DFT results

[DFT-PBE] Ti2IrNiSi2 in P2_1/m, no. 11: average volume per atom = 14 Å^3/atom
[MACE-MPA-0+D3(BJ) (machine-learned potential)] Li2TaNbO6 in Pmm2: average volume per atom = 13 Å^3/atom
[DFT-PBEsol] HfZrC2 in P4/mmm, no. 123, -2.4% uniaxial strain along [001]: average volume per atom = 12 Å^3/atom
[DFT-PBEsol] TiMoC2 in Pmm2: average volume per atom = 10 Å^3/atom
[DFT-PBE] Sc2YBAs4 in Pmmm, no. 47, at 5 GPa: average volume per atom = 19 Å^3/atom
[PET-OMAD-S+D3(BJ) (machine-learned potential)] berndtite (SnS2) in P-3m1, no. 164, -3.6% uniaxial strain along [1-100]: average volume per atom = 21 Å^3/atom
[DFT-PBEsol] Ba2ZrTiS6 in P-3m1, -1.2% biaxial strain in the (11-20) plane: average volume per atom = 23 Å^3/atom
[r2SCAN+rVV10] CuSn3O4 in P4mm: average volume per atom = 16 Å^3/atom
[PET-MAD-S 1.6 (machine-learned potential)] Ga2TeSe in P4/mbm: average volume per atom = 27 Å^3/atom
[DFT-r2SCAN] Pb2Ge2SeTe3 in Pmmm, no. 47: average volume per atom = 30 Å^3/atom
[DFT-PBEsol] MgHg7S6Se2 in P3m1, no. 156: average volume per atom = 26 Å^3/atom
[LAK] rock-salt VC in Fm-3m: average volume per atom = 9 Å^3/atom; vs measured: volume 9.14 Å³/atom (diffraction)
[DFT-PBEsol] LaCoSb3 in C2/m, no. 12: average volume per atom = 24 Å^3/atom
[SevenNet-0+D3(BJ) (machine-learned potential)] HfO2 in P42/nmc: average volume per atom = 11 Å^3/atom; vs measured: HfO2 (P21/c): volume 11.53 Å³/atom (diffraction)
[r2SCAN+D4] AlB3N4 in P-6m2, no. 187, at 1.5 GPa: average volume per atom = 10 Å^3/atom
[DFT-r2SCAN] Al4PSbAs2 in I-4: average volume per atom = 24 Å^3/atom